First-principles data

In2GaAsSb2 (I-4m2) by DFT (PBEsol) → VRH shear modulus G 25.17 GPa, modulus of elasticity (Hill average) 64.52 GPa, elastic stiffness coefficient c11 86.86 GPa, elastic stiffness coefficient c12 22.77 GPa, elastic stiffness coefficient c13 37.88 GPa, elastic stiffness coefficient c33 73.03 GPa
NiAgIr2 intermetallic (P4/mmm) by PET-OMat-S (machine-learned potential) → bulk modulus B 221 GPa
magnesium zinc sulfide (MgZn2S3) (P3m1) by r2SCAN+D3(BJ) → me* 0.22 mₑ
WTaCSi (P3m1), at the lattice parameters of WMoCSi by DFT (PBE) → density of states within about 0.2 eV of the Fermi energy 0.636 states/eV per atom, average electron speed at the Fermi level 2.863 10⁵ m/s
yttrium bismuth arsenide (Y4Bi3As) (Pm-3m) by PET-OMAD-S (machine-learned potential) → E_f -1.06 eV per atom
T2-MgAl2C2, at a pressure of 2 GPa by PET-OMat-S (machine-learned potential) → Tr(κL)/3 at 300 K 19.25 W/m-K, phonon thermal conductivity perpendicular to the c-axis at 300 K 20.95 W/m-K, c-axis lattice thermal conductivity at 300 K 15.86 W/m-K, average lattice thermal conductivity of the isotopically pure crystal at 300 K 19.87 W/m-K
calcium carbide (CaC6) (Pm-3m) by MACE-MPA-0 (machine-learned potential) (remark: without LO-TO splitting) → highest Γ-point phonon frequency 1318 cm-1 [experimental value: CaC6 (stage-1 graphite intercalation compound, R-3m): highest zone-centre phonon 1511 cm⁻¹ (Raman scattering)]
zinc-blende InP (F-43m), +2% (110) biaxial strain, out-of-plane dimension fixed by Vashishta (force field) → ΔE vs. the undeformed cell 9.931 meV atom⁻¹, average of the two in-plane principal stresses (tension taken as positive) 2.996 GPa
MgCdS2 (P3m1) by GW (G0W0@PBE) → theoretical minimum direct band gap 3.176 eV
tetragonal Pt2Si by vdW-DF-C09 → volume per atom 15.6 Å³/atom [experimental value: volume 15.49 Å³/atom (diffraction)]
3C-Ag, at a pressure of 6 GPa by DFT (PBEsol) (remark: doubtful) → density of states within about 0.2 eV of the Fermi energy 0.256 states/eV per atom
vacancy-ordered double perovskite Rb2TeBr6 (Fm-3m) by MACE-MPA-0+D3(BJ) (machine-learned potential) → volume per atom 35.2 Å³/atom
hcp Cd, at a pressure of 2 GPa by MS2 → volume per atom 20.5 Å³/atom [experimental value: Cd (P63/mmc) at ambient pressure: volume 21.59 Å³/atom (diffraction)]
lithium iodide (LiI) (P63/mmc) by DFT (PBEsol) → volumetric mass density 4.346 g/cm³, mean nearest-neighbour distance 2.946 angstrom, lattice parameter a 4.154 angstrom, c-axis length 6.844 angstrom, smallest separation between any lithium atom and another atom 2.946 angstrom [experimental value: a = 4.48 Å (hexagonal); LiI (Fm-3m): density 4.06 g/cm³ (activated scintillator)]
NaCl-type SrO by DFT-LDA → bulk modulus B 105 GPa [experimental value: bulk modulus 90.6 GPa (isothermal, powder XRD compression)]
2H-Si, +1.6% uniaxial strain parallel to [11-20] by HSE06 hybrid DFT → theoretical band-gap energy 0.73 eV [experimental value: unstrained Si (4-layer polytype, P63/mmc): band gap 1.2 eV (optical transmission)]
PtCu2Al intermetallic (Fm-3m) by DFT (PBEsol) → volume per atom 13.0 Å³/atom
Be2AlRh3 intermetallic (P-3m1) by PET-OMAD-S (machine-learned potential) → speed of sound (shear waves, polycrystal) 3.391 km s⁻¹, θD from the mean sound velocity 500.1 K
ruthenium aluminum silicide (Ru4AlSi3) (Im-3m) by DFT (PBEsol) → speed of sound (shear waves, polycrystal) 3.786 km s⁻¹, θD from the mean sound velocity 543.7 K
YTiSn intermetallic (P4/nmm), at the lattice parameters of YTiGe by DFT-LDA → density of states within about 0.2 eV of the Fermi energy 1.096 states/eV per atom
K (Im-3m) by WC → density of states within about 0.4 eV of the Fermi energy 0.765 states/eV per atom
rock-salt RbCl (Fm-3m) by DFT (PBE) → bulk modulus B 14 GPa [experimental value: bulk modulus 15.6 GPa (ultrasonic)]
NaZnP (F-43m) by PET-OMat-S (machine-learned potential) → bulk modulus B 47 GPa
hexagonal close-packed Ti, -0.8% isotropic strain within the (0001) plane by DFT (PBE) → (ρλ)_ab 13.02 10⁻¹⁶ Ω m², ρλ figure of merit for c-axis transport 9.917 10⁻¹⁶ Ω m², ΔE vs. the undeformed cell 1.437 meV atom⁻¹, average of the two in-plane principal stresses (tension taken as positive) -1.572 GPa